Calculated properties

SrPo6Te2 [P4/nmm, tetragonal] was studied in DFT (r2SCAN), where its least plasma energy over polarisations equals 0.02 eV, its share of sunlight that a flat surface absorbs equals 9 %, its plasmonic quality −ε1/ε2 at 350 nm equals 1.74, its reflectance at 350 nm equals 68 %, its transmittance of daylight through a film 10 nm thick equals 38 % and its contrast of the reflectance between polarisations at 350 nm equals 0 points.

LiAlC [F-43m, cubic] was studied in hybrid DFT (HSE06), where its calculated band gap equals 1.54 eV.

Within DFT (r2SCAN), PdBe4Zn [F-43m, cubic] is found to have a formation energy of -0.32 eV per atom.

Within DFT (r2SCAN), YSn3As4 [Pm-3m, cubic] is found to have a density of 6.35 g/cm³, an energy above competing phases of 93 meV/atom, a cohesive energy of 3.59 eV/atom and a states at Fermi level of 0.32 per eV per atom.

CsTaWO6 [Ima2, orthorhombic] (temperature: 300) was studied in Boltzmann equation in r2SCAN, where its mean lattice thermal conductivity in r2SCAN at 300 K equals 3.17 W/(m K), its lattice thermal conductivity in its worst direction at 300 K by the Boltzmann equation in r2SCAN equals 2.85 W/(m K), its ratio of the best direction's lattice thermal conductivity to the worst's at 300 K by the Boltzmann equation in r2SCAN equals 1.18, its mean width of the phonons, as a share of their frequency, at 300 K by the Boltzmann equation in r2SCAN equals 3.0 % and its share of the lattice thermal conductivity that is tunnelling between modes at 300 K by the Boltzmann equation in r2SCAN equals 17 %.

RbSrBi [P63/mmc, hexagonal] was studied in r2SCAN+rVV10, where its net magnetic moment equals 0.00 μB per atom.

Ti6Ru5Cu3 [P4/mmm, tetragonal] was studied in DFT (PBE), where its volume equals 14.3 Å³ per atom.

GeSbAs [Pnma] (gap: own, wavelength: 589, thickness: 500) was studied in r2SCAN with independent particles and r2SCAN's gap, where its electronic permittivity by independent particles equals 19.57.

Within DFT (r2SCAN), Pd3AgH [Pm-3m] is found to have a formation energy of -0.08 eV per atom.

Within phonons alone in PBEsol, at 300 K, ZrTiAs [I4/mmm, tetragonal] is found to have a mean free path of electrons at 300 K of 9.2 nm.

LiMg4GaP4 [C2/m, monoclinic] (gap: HSE06, wavelength: 589, thickness: 500) was studied in DFT (r2SCAN), where its calculated Kane energy of the transition across the least direct gap equals 0.23 eV.

cubic Laves phase NbBe2 was studied in DFT (r2SCAN), where its net magnetic moment equals 0.00 μB per atom.

Within TASK, SrThBr6 [Pmma, orthorhombic] is found to have a calculated excess of the least direct gap over the band gap in TASK of 0.19 eV.

thallium borohydride [P42/nmc, tetragonal] was studied in DFT (r2SCAN), where its volume equals 13.0 Å³ per atom.

Within DFT (r2SCAN), LiPd2CuH [P4/mmm, tetragonal] is found to have a net magnetic moment of 0.00 μB per atom.

Within DFT (r2SCAN), KNb3S6 [P21/m, monoclinic] is found to have a largest atomic moment of 0.23 μB, a magnetisation of 0.00 T, a size of the spin polarisation at Fermi level of 0.0 % and a lead of parallel spins over the best other order of -8 meV per magnetic atom.

MgS2 [Pnnm, orthorhombic] was studied in r2SCAN+rVV10, where its volume equals 19.2 Å³ per atom.

Within DFT (r2SCAN), Mg3ZrN3F [Pm-3m] is found to have a volume of 10.9 Å³ per atom.

Within hybrid DFT (HSE06), Cs2TiW3O12 [R-3m, rhombohedral] is found to have a net magnetic moment of 0.00 μB per atom.

Within DFT (r2SCAN), double perovskite Ba2ZnMoO6 is found to have a density of 6.62 g/cm³ and a cohesive energy of 5.41 eV/atom.

scheelite-type thorium germanate was studied in DFT (r2SCAN), where its net magnetic moment equals 0.00 μB per atom.

VO(AsO4) [C2/c] was studied in r2SCAN+rVV10, where its volume equals 13.2 Å³ per atom. As measured, VO(AsO4) (P21/c) has a volume of 11.92 Å³/atom (298 K, diffraction).

Pt4BeZn2 [P4/mmm] was studied in DFT (PBEsol), where its phonon-limited resistivity at 300 K along the best direction equals 4.64 μΩ cm, its ratio of the highest to the lowest resistivity by direction equals 1.20, its phonon-limited resistivity at 77 K by Ziman's formula equals 0.92 μΩ cm, its rise of the phonon-limited resistivity with temperature at 300 K equals 0.36 % per K, its Drude lifetime of the electrons at 300 K equals 24.1 fs and its plasma energy in PBEsol equals 6.43 eV.

Within DFT (LDA), LiMg2Ir [Fm-3m] is found to have a density of 6.82 g/cm³ and a states at Fermi level of 0.32 per eV per atom.